## SiGeO$_{4}$ (space group #109)
rigid-ion Morse (force field) results
volume: 9 Å^3/atom

## AuIn$_{2}$Sn$_{2}$ (space group #41), (001) plane strained biaxially by +4.5%, remaining dimensions unchanged
DFT-PBEsol results
avg. in-plane stress (+ = tension): 4.447 GPa

## Ba$_{2}$CoCuO$_{6}$ (space group #164), ε_[0001] = -4.5%, uniaxial
CHGNet 0.3.0 (machine-learned potential) results
volume: 14 Å^3/atom

## LaCrGe$_{3}$ (space group #194), +3% isotropic strain within the (10$\bar{1}$0) plane
DFT (LDA) results
magnetic moment: 0.2 μ_B/atom
experiment: unstrained LaCrGe3 (hexagonal, P63/mmc): saturation moment per atom 0.24 μB (magnetization)

## MgCd$_{2}$ZnS$_{4}$ (space group #8)
DFT (r2SCAN) results
volume: 23 Å^3/atom

## NaCrP2S7 (space group C2), -1.2% biaxial strain in the (001) plane
PBE0 results
maximum local spin moment: 2.985 μ_B

## Hg2SSe (space group P3m1), -2.4% biaxial strain in the (0001) plane
LAK results
energy difference ΔE with respect to the unstrained lattice: 8.627 meV per atom
avg. in-plane stress (+ = tension): -1.901 GPa

## In$_{4}$GeO$_{8}$ (space group #12)
DFT-PBEsol results
calculated band gap E$_{g}$: 1.0 eV

## Hf$_{3}$S$_{4}$Se$_{2}$ (space group #164), ordered, space group P$\bar{3}$m1, 17% unlike pairs
PBE+D3(BJ) results
remark: doubtful: the gap is so narrow that the bands may be crossed or inverted
calculated lowest direct band-gap energy E$_{dir}$: 0.922 eV

## Cs$_{2}$AgSbCl$_{6}$ double perovskite (space group #225), -1.5% isotropic strain within the (001) plane
HSE06@PBE results
calculated band gap E$_{g}$: 2.0 eV

## MoZrSe$_{4}$ (space group #187), (0001) plane strained biaxially by +2%, remaining dimensions unchanged
GFN1-xTB (tight binding) results
remark: doubtful: it relaxed to a cell whose proportions differ from the given one's by over 8%
calculated lowest direct band-gap energy E$_{dir}$: 0.293 eV

## hexagonal-diamond Ge (space group P63/mmc)
revPBE results
calculated band gap E$_{g}$: 0.0 eV

## SnGeSe$_{2}$ (space group #6)
DFT (LDA) results
volume: 24 Å^3/atom

## GeSi$_{7}$ (space group #38), +0.5% isotropic strain within the (100) plane
PET-MAD-S 1.6 (machine-learned potential) results
energy difference ΔE with respect to the unstrained lattice: 0.604 meV per atom
avg. in-plane stress (+ = tension): 0.925 GPa

## CoAgAl$_{2}$ (space group #123)
DFT (LDA) results
magnetic moment: 0.1 μ_B/atom

## Cd$_{4}$Hg$_{2}$SeTe$_{5}$ (space group #156)
Stillinger-Weber (force field) results
volume: 33 Å^3/atom

## Li2Al2SiGe3O12 (space group P1), -0.8% uniaxial strain along [100]
DFT-PBE results
distance from Ge to its farthest first-shell neighbor: 1.789 Å
avg. transverse strain ε$_{T}$: 0.259 %

## GaAlNAs (space group #25)
DFT (r2SCAN) results
density of states N(E) averaged over approximately E$_{F}$ ± 0.2 eV: 0.133 states/eV per atom

## InAlSb$_{2}$ (space group #115)
r²SCAN+rVV10 results
formation energy from the elements: -0.2 eV per atom

## CsKCl$_{2}$ (space group #166), +1% isotropic strain within the (0001) plane
DFT-PBEsol results
static dielectric constant κ: 6

## Y$_{4}$P$_{2}$O$_{3}$ (space group #187)
DFT-PBEsol results
volume: 18 Å^3/atom

## Fe$_{2}$Si$_{5}$ (space group #123), +1.5% isotropic strain within the (001) plane
DFT-PBE results
volume: 14 Å^3/atom

## Y2Sc3N5 (space group R-3m), -0.75% biaxial strain in the (10-10) plane
SevenNet-l3i5 (machine-learned potential) results
energy difference ΔE with respect to the unstrained lattice: 1.703 meV per atom
avg. in-plane stress (+ = tension): -2.877 GPa

## HfVNi2 (space group P4/mmm)
DFT (r2SCAN) results
DOS at the Fermi level: 1.231 states/eV per atom
mean carrier speed at the Fermi energy: 2.686 10⁵ m/s

## WMoS4, sheet, +1.5% uniaxial strain in its plane, at right angles to a shortest lattice vector
hybrid DFT (HSE06) results
calculated band gap E$_{g}$: 2.1 eV

## CuAu-I ordered InGaAs$_{2}$, pressurized to 4.5 GPa
hybrid DFT (HSE06) results
calculated lowest direct band-gap energy E$_{dir}$: 1.138 eV
experiment: Ga0.5In0.5As (alloy, F-43m) at ambient pressure: band gap 0.75 eV

## BiFeO$_{3}$ (space group #161)
DFT-PBE results
remark: not the ground state
magnetic moment: 0.6 μ_B/atom
experiment: BiFeO3 (perovskite): saturation moment per atom 0.01 μB (in a saturating field, 5 K, weak ferromagnetism of canted antiferromagnet, epitaxial film, SQUID magnetometry)

## Nb3W3Al2 (space group Pmm2)
PET-MAD-S 1.6 (machine-learned potential) results
formation energy from the elements: -0.1 eV per atom

## cassiterite (SnO$_{2}$), ε_[001] = -0.75%, uniaxial
DFT-PBE results
energy difference ΔE with respect to the unstrained lattice: 0.681 meV per atom
applied uniaxial stress (σ > 0 for tension): -2.162 GPa

## Ga$_{4}$SnO$_{8}$ (space group #12), +3% isotropic strain within the (100) plane
DFT-PBE results
energy difference ΔE with respect to the unstrained lattice: 17.49 meV per atom
avg. in-plane stress (+ = tension): 7.746 GPa

## CdCl$_{2}$, 2D sheet
DFT-PBE results
ionization potential (IP): 8.1 eV

## wurtzite GaN, -0.5% isotropic strain within the (0001) plane
DFT-PBEsol results
lattice strain perpendicular to the (0001) planes: 0.238 %